Calculated properties

At the MACE-MPA-0 (machine-learned potential) level, Zr4CO [P2/m] shows a lowest zone-centre optic mode frequency (negative when imaginary) of 111.4 1/cm. According to PET-MAD-S 1.6 (machine-learned potential), hexagonal PtCu2Sn2 [P-6m2, no. 187] has a lowest zone-centre optic mode frequency (negative when imaginary) of 41.68 1/cm. At the r2SCAN level, Cd5Se2Te3 [I-4m2] shows a unit-cell parameter a of 4.532 Å, a lattice parameter c of 31.74 Å, a density of 5.619 g/cm^3 and an average distance from each atom to its closest neighbor of 2.742 Å. At the PBEsol level, tetragonal Ta2Ag [I4/mmm, no. 139] shows a resistivity–mean free path product in the basal plane of 7.866 10⁻¹⁶ Ω m² and a ρλ along the c-axis of 14.78 10⁻¹⁶ Ω m². At the MACE-MPA-0 (machine-learned potential) level, Ca4Al6O13 [I-43m] shows a lowest zone-centre optic mode frequency (negative when imaginary) of 71.42 1/cm. According to PET-MAD-S 1.6 (machine-learned potential), tetragonal TiWV2Ge2 [P4mm, no. 99] has a volume of 15 Å³ per atom. According to optB88-vdW+U, trigonal VInSbF6 [P3, no. 143] has a net magnetic moment μ of 0.3 μ_B/atom. According to HSE06, trigonal Ta3NbVN5 [P3m1, no. 156] has a heat of formation of -1.3 eV per atom. According to r2SCAN, Ga3Al3P2Sb4 [P3m1] (+1.5% uniaxial strain along [11-20], other dimensions held) has an E_strained − E_unstrained of 1.869 meV per atom and a uniaxial stress σ (positive in tension) of 1.576 GPa. At the r2SCAN level, monoclinic BaCoS2O8 [C2/m, no. 12] (remark: without LO-TO splitting) shows a maximum zone-center phonon frequency (no LO-TO splitting) of 1212 1/cm. According to r2SCAN, hexagonal NaAlPH [P63mc, no. 186] (at 2.5 GPa) (remark: without LO-TO splitting) has a maximum zone-center phonon frequency (no LO-TO splitting) of 1719 1/cm. According to HSE06, CaMgAu2In2 [P-3m1] (on the lattice of SrMgAu2In2) (remark: without LO-TO splitting) has a maximum zone-center phonon frequency (no LO-TO splitting) of 179 1/cm. According to HISS, rhombohedral In3Ga4P7 [R3m, no. 160] (on the lattice of In3Ga4As7) has a computed bandgap of 1.3 eV. At the PBEsol level, tetragonal Cs2MgI4 [I4/mmm, no. 139] shows an incompressibility of 13 GPa. At the HSE06 level, Mg4TeSe3 [Pm-3m] (remark: without LO-TO splitting) shows a maximum zone-center phonon frequency (no LO-TO splitting) of 271 1/cm. At the PET-MAD-S 1.6 (machine-learned potential) level, tetragonal AgIn2PS2 [I-4m2, no. 119] (remark: without LO-TO splitting) shows a maximum zone-center phonon frequency (no LO-TO splitting) of 326 1/cm. At the HSE06 level, α-SnS [Pnma] (-2.25% uniaxial strain along [010]) shows a computed minimum direct band gap of 1.678 eV, an E_strained − E_unstrained of 1.908 meV per atom and a uniaxial stress σ (positive in tension) of -1.066 GPa. Measurements on unstrained SnS (orthorhombic, Pnma) find a smallest direct gap of 1.3 eV (bulk). At the optB88-vdW level, orthorhombic Ti3MoCo2 [Fmm2, no. 42] (remark: doubtful: it includes the strain energy of another functional's geometry) shows a heat of formation of -0.3 eV per atom. At the TPSS level, BaSbAsO6 [P312] (at 8 GPa) shows a volume of 14 Å³ per atom. According to SG4, orthorhombic Ag2HgGeSe2Te2 [Fmm2, no. 42] has a heat of formation of -0.1 eV per atom. According to TASK, cubic Ba2FeInO6 [Fm-3m, no. 225] (remark: not the ground state) has an average DOS within approximately ±0.2 eV of the Fermi level of 0.259 states/eV per atom, a spin polarization near EF of -22.01 % and a maximum site-projected spin moment of 2.980 μB. At the MACE-MPA-0 (machine-learned potential) level, tetragonal Ba4Hf3PbO12 [P4/mmm, no. 123] shows an incompressibility of 138 GPa. At the r2SCAN level, MgTiCu2Ga2 [P-3m1] shows an average DOS within approximately ±0.2 eV of the Fermi level of 0.315 states/eV per atom, an intraband plasma frequency ωp (isotropic average) of 4.736 eV, an ab-plane unscreened plasma frequency of 4.618 eV, a c-axis unscreened plasma energy of 4.965 eV, a ⟨ρλ⟩ (orientational average) of 14.05 10⁻¹⁶ Ω m² and a resistivity–mean free path product in the basal plane of 14.30 10⁻¹⁶ Ω m². At the PBEsol level, rock-salt indium nitride shows a volume of 12 Å³ per atom. Measurements on InN (P63mc) find a volume of 15.39 Å³/atom (diffraction).